Calculated properties

cadmium diiodide, 2D sheet
functional: HSE06@PBE
ionization potential: 6.94 eV

TaMoS₂Se₂, 2D sheet, +0.5% biaxial strain in its plane
functional: DFT (PBE)
density of states within about 0.2 eV of the Fermi level: 0.392 states/eV per atom
energy relative to the unstrained cell: 0.622 meV/atom
mean in-plane stress, positive in tension: 0.676 N/m

ScGaN₂ (P3m1)
functional: DFT (PBE)
calculated band gap: 2.08 eV

half-Heusler titanium nickel stannide
functional: DFT (PBEsol)
bulk modulus: 138 GPa
observed: bulk modulus = 124.9 GPa

beta-gallium monoselenide (P6₃/mmc), +0.8% biaxial strain in the (0001) plane
functional: vdW-DF-cx
remark: without LO-TO splitting
top optical phonon: 301 cm⁻¹
observed: unstrained GaSe (hexagonal layered (beta), P63/mmc): highest zone-centre phonon = 306.4 cm⁻¹ (single crystal, Raman scattering)

NbWTe₄, 2D sheet
functional: DFT (PBE)
work function: 4.97 eV

CsRb₂EuBi₄ (Cmcm)
functional: PBE+U
lattice constant a: 7.199 Å
lattice constant b: 18.77 Å
lattice constant c: 10.82 Å

NaLi₇O₄ (P-43m)
functional: DFT (PBE)
remark: without LO-TO splitting
top optical phonon: 653 cm⁻¹

RuCuAl2 (P4/mmm)
functional: SevenNet-0 (machine-learned potential)
energy of formation: -0.58 eV per atom

BaMoS₄ (I4₁/a), -1% uniaxial strain along [001]
functional: DFT (PBEsol)
calculated smallest direct gap: 0.997 eV

Fe3IrPtNi (P4mm)
functional: DFT (r2SCAN)
remark: not the ground state
net moment: 1.89 μB per atom

niobium(III) nitride (Fm-3m)
functional: WC
density of states within about 0.2 eV of the Fermi level: 0.499 states/eV per atom